[PBE] BeTi2O4 [Fd-3m, #227]: average volume per atom = 9.4 Å3/atom
[PBE] RbGdTe4 [P4/nbm, #125]: average volume per atom = 36.8 Å3/atom; vs experimental value: volume = 35.29 Å³/atom (diffraction)
[r2SCAN+rVV10] NH4VCl3 [P-3, #147]: average volume per atom = 13.8 Å3/atom
[r2SCAN] LiBePO4 (lithium beryllium phosphate) [I-4, #82]: average volume per atom = 9.8 Å3/atom
[PBE] PbI2 (lead diiodide) [C2/m, #12]: average volume per atom = 49.6 Å3/atom; vs experimental value: PbI2 (R-3m): volume = 41.84 Å³/atom (diffraction)
[r2SCANh] Lu2SeF4 [P42/mnm]: average volume per atom = 13.4 Å3/atom
[r2SCAN+rVV10] Ba2P2S6 (barium hexathiodiphosphate(IV)) [P21/c, #14]: average volume per atom = 25.5 Å3/atom; vs experimental value: volume = 25.44 Å³/atom (diffraction)
[PBE] LiCeAlGe2 [P3m1, #156]: average volume per atom = 21.7 Å3/atom